Calculations on tetragonal Sr2ScTaO6 (#123) (on the lattice of Ba2ScTaO6) with mBJ (remark: doubtful) yield a reciprocal of the direction-averaged inverse hole effective mass of 1.742 m_e.

With DFT-HSE06, we obtain for hexagonal YPd2Mg3 (#191) a computed band gap E_g of 0.0 eV.

Calculations on rhombohedral Ga5Al2P4Sb3 (#160) (-2.4% biaxial strain in the (10-10) plane) with DFT-r2SCAN yield a cell volume per atom of 23 Å³ per atom.

With HSE06+D3, we obtain for trigonal Ca2Al2Te5 (#164) a lattice parameter a of 4.329 Å, a c of 18.28 Å, a mass per unit volume of 4.322 g/cm3, an average distance from each atom to its closest neighbor of 2.751 Å, a shortest Te–neighbor distance in the first coordination shell of 2.501 Å and a d_max from Te to its first coordination shell of 3.136 Å.

Calculations on UCd2O5 (C2/c) (+3% biaxial strain in the (001) plane) with TASK yield a reciprocal of the direction-averaged inverse hole effective mass of 2.036 m_e.

Calculations on cubic CrMn2Co (#225) (+2.4% biaxial strain in the (110) plane) with PET-OMat-S (machine-learned potential) yield a strain-induced change in total energy of 12.70 meV per atom and an average in-plane stress (tensile positive) of 7.020 GPa.

Calculations on V8O15 (P-1) (+2.25% uniaxial strain along [010]) with DFT-PBEsol yield a cell volume per atom of 10 Å³ per atom. Experiment gives unstrained V8O15 (P-1) a volume of 9.90 Å³/atom (diffraction).

Calculations on hexagonal Ga2ScB3N6 (#189) with r2SCAN+D3(BJ) yield a computed band gap E_g of 1.1 eV.

Calculations on tetragonal zircon bismuth vanadate (#141) with WC (remark: doubtful: it includes the strain energy of another functional's geometry) yield an E_f of -2.0 eV atom⁻¹.

With r2SCAN+SOC, we obtain for monoclinic Zr4Se2TeS5 (#8) (remark: doubtful: it includes the strain energy of another functional's geometry) an E_f of -1.7 eV atom⁻¹.

Calculations on orthorhombic HfMo5 (#65) with SevenNet-l3i5 (machine-learned potential) yield an E_f of -0.1 eV atom⁻¹.

With HSE03, we obtain for cubic NbSb (#198) a cell volume per atom of 20 Å³ per atom.

Calculations on cubic chromium diarsenide (#205) with DFT-PBEsol yield a cell volume per atom of 18 Å³ per atom.

With DFT-PBEsol, we obtain for orthorhombic GdY2Ag3In3 (#38) (+1% biaxial strain in the (001) plane, other dimensions held) a DOS within ~0.2 eV of E_F of 0.482 states/eV per atom, a spin polarization ratio near the Fermi energy of -8.07 %, a largest single-site spin moment (m_max) of 6.811 μB, a strain-induced change in total energy of 2.351 meV per atom and an average in-plane stress (tensile positive) of 1.728 GPa.

Calculations on trigonal Rh3Zn2Bi (#164) with r2SCAN-L yield a computed band gap E_g of 0.0 eV.

With PET-OMAD-S (machine-learned potential), we obtain for trigonal LaScAg2Cd2As4 (#156) a cell volume per atom of 22 Å³ per atom.

Calculations on tetragonal HfCrN (#129) (+2% uniaxial strain along [001]) with BLYP yield a computed band gap E_g of 0.0 eV.

Calculations on orthorhombic W2Ru5Ni (#38) (+2% biaxial strain in the (001) plane) with DFT-r2SCAN (remark: doubtful) yield a strain-induced change in total energy of 19.72 meV per atom.

With DFT-HSE06, we obtain for rhombohedral CaNi4Sb2 (#166) a cell volume per atom of 17 Å³ per atom.

With DFT-HSE06, we obtain for 8H-silicon carbide (#186) (-2.4% biaxial strain in the (11-20) plane, other dimensions held) a computed smallest direct gap of 3.844 eV, a reciprocal of the direction-averaged inverse hole effective mass of 0.561 m_e, a strain-induced change in total energy of 23.66 meV per atom and an average in-plane stress (tensile positive) of -15.99 GPa. Measurements on unstrained SiC (3C, F-43m) find a smallest direct gap of 6.0 eV (298 K). Measurements on unstrained SiC (phase not stated) find a hole mass of 1 m_e (mean value).

With HISS, we obtain for rhombohedral Mn2CrSnS6 (#146) a net magnetic moment μ of 1.2 μ_B/atom.

With DFT-HSE06, we obtain for IrSbP (P21/c) (-0.8% biaxial strain in the (001) plane) a computed band gap E_g of 1.5 eV.

With r2SCAN+D3(BJ), we obtain for trigonal V2Sn3S6Se4 (#156) a lattice parameter a of 3.595 Å, a c of 29.77 Å, a mass per unit volume of 4.815 g/cm3, an average distance from each atom to its closest neighbor of 2.528 Å, a shortest Se–neighbor distance in the first coordination shell of 2.580 Å and a d_max from Se to its first coordination shell of 2.649 Å.

With HSE06+D3(BJ), we obtain for monoclinic C9H3Cl2NO2S (#15) a cell volume per atom of 13 Å³ per atom. As measured, C9H3Cl2NO2S (C2/c) has a volume of 13.11 Å³/atom (120 K, diffraction).